Simulation summary

TiTaRu2 (P4/mmm); GGA-PBE; K_0: 232 GPa
TlGaSe2 (I4/mcm); LDA; K_0: 39 GPa
3R-MoS2; LDA; K_0: 67 GPa; vs lab value: bulk modulus 49 GPa (3-layer polytype, powder, 300 K, synchrotron X-ray diffraction)
Co2P (Fm-3m); PET-OMat-S (machine-learned potential); K_0: 220 GPa
Pt4Pd (R-3m); EAM (force field); K_0: 275 GPa
CsTlTiH6 (P3m1); GGA-PBEsol; K_0: 18 GPa
CuAu-ordered GaAlN2 (P-4m2); MACE-MPA-0 (machine-learned potential); K_0: 171 GPa
SiGe (P63/mmc); GFN1-xTB (tight binding); K_0: 105 GPa